Computed values

Ba2TlInBr5Cl in P1, on the lattice of Sr2TlInBr5Cl by DD-RSH-CAM -> theoretical energy gap 4.90 eV
Mg₄NiRh in Cmmm, -3% biaxial strain in the (010) plane by r2SCAN -> d_max from Rh to its first coordination shell 2.661 Å, strain along the (010) plane normal 1.922 %
BaLa2SnO6 in R3, +1.5% uniaxial strain along [0001] by PBEsol -> V/N 16.7 A^3/atom
TiAgAu in I4mm by PBEsol -> average DOS within approximately ±0.2 eV of the Fermi level 0.605 states/eV per atom, Fermi-surface average of vF 2.134 10⁵ m/s, spin polarisation near the Fermi level 29.05 %, elastic modulus C11 162.1 GPa, elastic modulus C12 176.7 GPa, elastic modulus C13 112.8 GPa
NaAu₂PSe₄ in I222, at 1.5 GPa by GW (G0W0 from r2SCAN) -> theoretical energy gap 2.01 eV
PtTe in R3̄m by rVV10 (remark: without LO-TO splitting) -> highest Γ-point phonon frequency 161 cm⁻¹ [lab value: PtTe (R-3m): highest zone-centre phonon = 185.1 cm⁻¹ (film, Raman)]
Na₂Ga₂OSe₃ in C2 by PBEsol -> V/N 22.1 A^3/atom
HfH₂Se₂ in C2/m by r2SCAN+D3(BJ)-ATM -> theoretical energy gap 0.92 eV
defect chalcopyrite ZnGa₂Te₄ in I4̄ by PET-OMAD-S (machine-learned potential) -> shear modulus (VRH average) 20.74 GPa, aggregate Young's modulus Y (VRH) 51.39 GPa, elastic modulus C11 49.77 GPa, elastic modulus C12 21.90 GPa, elastic modulus C13 24.97 GPa, elastic modulus C33 52.79 GPa
RbFe₂As₂ in I4/mmm by LDA (remark: doubtful: it relaxed to a cell whose proportions differ from the given one's by over 8%) -> V/N 18.9 A^3/atom
V₂WTi in Fm3̄m, at 3 GPa by r2SCAN+SOC -> average DOS within approximately ±0.2 eV of the Fermi level 1.647 states/eV per atom, Fermi-surface average of vF 3.738 10⁵ m/s
rhombohedral KNbO₃ in R3m, +1% biaxial strain in the (0001) plane by LAK -> V/N 13.8 A^3/atom [lab value: unstrained KNbO3 (P4mm): volume = 12.98 Å³/atom (diffraction)]
MgCd3Te4 in P3m1 by B3PW91 -> V/N 35.2 A^3/atom
Li2LaRhO4 in P2/m by HSE06+BSE (remark: doubtful) -> ground-state direct-exciton binding energy 1.364 eV
BeZnB in F4̄3m by r2SCAN+SOC -> E_f 0.26 eV atom⁻¹
In₂AlGaTe₄ in I4̄2m by PBEsol -> E_f -0.30 eV atom⁻¹
AuCu₃O₂ in P2 by MACE-MPA-0 (machine-learned potential) -> E_f -0.38 eV atom⁻¹
Zn2PtAg in P4/mmm by HSE06 -> lowest optical phonon frequency at Γ (imaginary shown as negative) 66.86 cm⁻¹
VCrW in I4mm by PBEsol+DMFT -> largest screened d-shell local moment in the paramagnetic phase 0.103 μ_B, largest instantaneous d-electron local moment 1.880 μ_B, mass enhancement factor 1.148
scheelite-type BaMoO4 in I41/a, +0.75% biaxial strain in the (001) plane by r2SCAN (remark: without LO-TO splitting) -> highest Γ-point phonon frequency 905 cm⁻¹ [lab value: unstrained BaMoO4 (I41/a): highest zone-centre phonon = 892 cm⁻¹ (spontaneous Raman)]
Li₂AlGaI₈ in C2 by PBEsol+D3(BJ) (remark: doubtful: it includes the strain energy of another functional's geometry) -> ΔH_mix relative to LiGaI₄ (I4̄) and LiAlI₄ (I4̄) 0.070 meV per atom
Sr2AlNbO6 in I4/m, -1.2% uniaxial strain along [110] by PBEsol -> lowest optical phonon frequency at Γ (imaginary shown as negative) 29.97 cm⁻¹, average ε∞ 4.640, directionally averaged long-wavelength refractive index 2.154
Cd₃HgS₄ in Cmmm by PET-OMat-S (machine-learned potential) -> V/N 21.3 A^3/atom
Ni₂CuAl in I4/mmm, +0.5% biaxial strain in the (001) plane by r2SCAN -> strain along the (001) plane normal -0.755 %